When NaSbF6 (Fm-3m) at ambient pressure is measured, the volume is 17.13 Å³/atom (diffraction).
Q: What does PET-OMAD-S (machine-learned potential) give for NaSbF6 in Fm-3m (at 3 GPa)?
A: The average volume per atom is 17.0 Å^3/atom.